DFT results

| Compound | Space group | System | Theory | Calculated band gap [eV] | measured |
|---|---|---|---|---|---|
| MgZnO2(100) | P4/nmm | 7.5-Å-thick slab | HSE06 | 2.1 | MgZnO2 (alloy, P63mc): band gap 4.5 eV (film) |
| Co2AlSi(110) | Fm-3m | 5.9-Å-thick slab | HSE06 | 0.0 | - |